Computed values

According to SCAN, CoTi6Se2 (P-62m, #189) has a theoretical bandgap of 0.00 eV. According to r²SCAN+D3(BJ)-ATM, Ba2C2Te (C2/m, #12) has a theoretical bandgap of 1.81 eV. According to r²SCANh, K2HSBr (P21/m, #11) has a theoretical bandgap of 4.67 eV. At the HSE06 level, In2Al3As3Bi2 (R3m) shows a theoretical bandgap of 0.00 eV. According to HSE06, InGeSb (P213, #198) (on the lattice of AuGeSb) has a theoretical bandgap of 0.00 eV. At the HSE06 level, PdK2C2 (P-3m1, #164) shows a theoretical bandgap of 2.29 eV. In the lab, PdK2C2 (P-3m1) shows an optical gap of 2.55 eV (at the absorption edge's inflection point, at an unstated temperature, by diffuse reflectance, on a powder). According to DSH, baddeleyite-type NbNO (P21/c, #14) (+1% biaxial strain in the (010) plane) has a theoretical bandgap of 3.01 eV. In the lab, NbNO (P21/c) shows a band gap of 2.1 eV (film). At the r²SCAN+D3(BJ) level, ZrSnS3Se (Cm, #8) shows a theoretical bandgap of 0.27 eV. At the DD-r²SCANH level, cubic ZnTe (+2.25% shear strain between [110] and [001]) shows a theoretical bandgap of 2.31 eV. Measurements on unstrained ZnTe (F-43m) find a band gap of 2.26 eV. According to DD-r²SCANH, Sb2S2Te (R-3m) has a theoretical bandgap of 1.05 eV. At the HSE06 level, Ga3BP4 (R3m) (+2% uniaxial strain along [0001], other dimensions held) shows a theoretical bandgap of 1.62 eV. According to r2SCAN, SnCdO3 (R-3c, #167) has a theoretical bandgap of 1.54 eV. As measured, SnCdO3 (perovskite) has a band gap of 3.0 eV. At the HSE06 level, La6TeS12 (R-3, #148) shows a theoretical bandgap of 0.38 eV. At the HSE06 level, Ga6P2As3Sb (Pmm2, #25) shows a theoretical bandgap of 1.18 eV. At the r2SCAN level, Ca4GeSe5 (I4) shows a theoretical bandgap of 2.46 eV. At the DD-r²SCANH level, w-AlN (-0.5% uniaxial strain along [0001]) shows a theoretical bandgap of 6.67 eV. In the lab, unstrained AlN (P63mc) shows a band gap of 6.0 eV (direct). According to HSEsol+SOC, ZnIr2Hf (P4/mmm, #123) has a theoretical bandgap of 0.00 eV. At the HSE06 level, Rb2CaThSe4 (P2/m) shows a theoretical bandgap of 2.80 eV. According to PBEsol+SOC, Ag4RuTi3 (P4/mmm, #123) has a theoretical bandgap of 0.00 eV. At the N12 level, LiAlI4 (I-4) (remark: doubtful: it relaxed to a cell whose proportions differ from the given one's by over 8%) shows a theoretical bandgap of 3.96 eV. According to LDA, ScSbO4 (P2/c) has a theoretical bandgap of 2.90 eV. According to vdW-DF3-opt1, PtNiPd4Ru2Ge4 (I-42m, #121) has a theoretical bandgap of 0.00 eV. At the PBEsol0+SOC level, ordered HgS0.5Te0.5 (P3m1, #156) shows a theoretical bandgap of 0.54 eV. According to optB88-vdW, MoLi2NaF6 (R-3, #148) (+3% uniaxial strain along [0001]) has a theoretical bandgap of 1.91 eV.